DFT results

Compound, Space group, Case, Theory, Remark, Result, measured
TlInSeCl6, I-4, -0.8% uniaxial strain along [001], DD-RSH-CAM, -, calculated minimum direct band gap 3.792 eV, -
monoclinic Ca3La3AsP2S3, Cm, -, HISS, -, hole conductivity effective mass (directional harmonic mean) 0.682 m₀; G_VRH 41.41 GPa; VRH-averaged elastic modulus E 102.0 GPa; largest normal-mode wavenumber at the simulation cell's Brillouin-zone center 273.3 cm⁻¹; ΔH_mix relative to CaLaAsS (R3m) and CaLaPS (R3m) 1.028 meV/atom; Voigt-Reuss-Hill Poisson ratio ν_VRH 0.232, -
trigonal BaV2PdO8, P-3, "(11-20) in-plane biaxial strain of +2%, no out-of-plane cell relaxation", PBEsol, -, strain energy 3.608 meV/atom; average in-plane stress (σxx + σyy)/2 (tensile > 0) 1.977 GPa, -
rhombohedral Zn2AlBiO6, R3, "(11-20) in-plane biaxial strain of -3%, no out-of-plane cell relaxation", r2SCAN, without LO-TO splitting, highest-frequency Γ mode without LO–TO splitting 684 cm⁻¹, -
cubic GaNbO4, F-43m, under uniaxial strain of +1.5% in the [110] direction, r2SCAN, without LO-TO splitting, highest-frequency Γ mode without LO–TO splitting 1027 cm⁻¹, -
tetragonal AlB4N5, I-4m2, under uniaxial strain of -2% in the [110] direction, G0W0+BSE, -, binding energy Eb of the lowest-energy direct exciton 0.375 eV; n_BSE(589 nm) 2.146, -
monoclinic CrW2CN2, C2, under 5 GPa, PBEsol+DMFT, -, maximum PM-phase persistent d-shell moment 0.814 μB; instantaneous d-shell moment (maximum over sites) 2.080 μB; quasiparticle mass enhancement factor m*/mb 1.647, -
cubic ScZrNi2, Fm-3m, -, SevenNet-l3i5 (machine-learned potential), -, bulk modulus 120 GPa, -
trigonal Rb3ClI2, P-3m1, same cell size and shape as Cs3ClI2, r2SCANh, -, calculated minimum direct band gap 4.636 eV, -
tetragonal CaMgZn2In, I-4m2, -, PBEsol, without LO-TO splitting, highest-frequency Γ mode without LO–TO splitting 237 cm⁻¹, -
tetragonal MoPtNi2, I4/mmm, -, LDA, doubtful: it includes the strain energy of another functional's geometry, ΔHf -0.15 eV per atom, -
TiPtO4, I41md, -, SevenNet-l3i5 (machine-learned potential), -, bulk modulus 224 GPa, -
rhombohedral CaNiF6, R-3, under uniaxial strain of +4.5% in the [1-100] direction, LDA, -, calculated minimum direct band gap 1.245 eV, -
orthorhombic Ca4AgAu3P4, Imm2, -, HSE06, -, V/N 20.9 Å^3/atom, -
Mg2Cd3ZnS6, P-4m2, -, HSE06, -, calculated band gap 2.93 eV, -
Si2CGe, P63mc, -1.5% biaxial strain in the (0001) plane, PET-OMAD-S (machine-learned potential), -, strain energy 4.048 meV/atom; average in-plane stress (σxx + σyy)/2 (tensile > 0) -2.858 GPa, -
tetragonal SrGa6, P4/mmm, -, r2SCAN, -, V/N 20.8 Å^3/atom, -
In4PAs2Sb, P-4m2, -, r2SCAN0, -, calculated band gap 1.12 eV, -
wurtzite CdSe, P63mc, -0.75% uniaxial strain along [11-20], HSE06, -, calculated band gap 1.55 eV, "unstrained CdSe (α, P63mc): band gap = 1.74 eV (298 K)"
cubic Ba3ZnO, Pm-3m, -, r2SCAN-L, -, ΔHf -1.11 eV per atom, -
BaPb3S4, Cmmm, "+1.6% uniaxial strain along [010], other dimensions held", HSE06, -, calculated band gap 1.43 eV, -
CaSc2Pt3, P4/mmm, -, MACE-MPA-0 (machine-learned potential), -, C44 38.09 GPa; Voigt-Reuss-Hill Poisson ratio ν_VRH 0.325; longitudinal acoustic velocity (polycrystalline average) 3.683 km/s; transverse sound velocity vt of the polycrystalline aggregate 1.874 km/s; θD from elastic constants 233.7 K, -
trigonal Ga4P3As, P3m1, "(11-20) in-plane biaxial strain of +1%, no out-of-plane cell relaxation", SCAN+rVV10, -, strain energy 3.329 meV/atom; average in-plane stress (σxx + σyy)/2 (tensile > 0) 2.045 GPa, -
orthorhombic Zr3Mg, Pmmm, -, HSE06, doubtful, mean carrier speed at the Fermi energy 2.405 10⁵ m/s, -
LiNbO3-type MgTiO3, -, under uniaxial strain of +2% in the [11-20] direction, PET-OMat-S (machine-learned potential), -, V/N 10.6 Å^3/atom, unstrained MgTiO3 (R-3): volume = 10.25 Å³/atom (diffraction)
BaSrPt2As2, P-3m1, -, r2SCAN, -, length of lattice vector a 4.296 Å; unit-cell parameter c 9.334 Å; D_calc 8.516 g/cc; average nearest-neighbor distance 2.784 Å, -
cubic Na2AuBr, Fm-3m, -, PBEsol, -, C44 5.63 GPa; Voigt-Reuss-Hill Poisson ratio ν_VRH 0.316; longitudinal acoustic velocity (polycrystalline average) 2.609 km/s; transverse sound velocity vt of the polycrystalline aggregate 1.353 km/s; θD from elastic constants 156.9 K, -
tetragonal CoRh2Pt, I-4m2, same cell size and shape as RuRh2Pt, MS0, -, net magnetization 0.69 Bohr magnetons per atom, -
tetragonal HfTiNbN3, I4mm, under 4.5 GPa, PBEsol+DMFT, -, maximum PM-phase persistent d-shell moment 0.104 μB; instantaneous d-shell moment (maximum over sites) 1.601 μB; quasiparticle mass enhancement factor m*/mb 1.138, -
orthorhombic Sn3PbS3Se, Pmmm, -, WC, doubtful: it includes the strain energy of another functional's geometry, ΔH_mix relative to Pb4S3Se (Pmmm) and Sn4S3Se (Pmmm) -0.317 meV/atom, -
L12 Fe3Ga, Pm-3m, applied [001]–[110] shear of +3%, PBEsol, without LO-TO splitting, highest-frequency Γ mode without LO–TO splitting 305 cm⁻¹, -
orthorhombic TaNb2W2Mo, Cmmm, -, PBEsol, -, V/N 16.4 Å^3/atom, -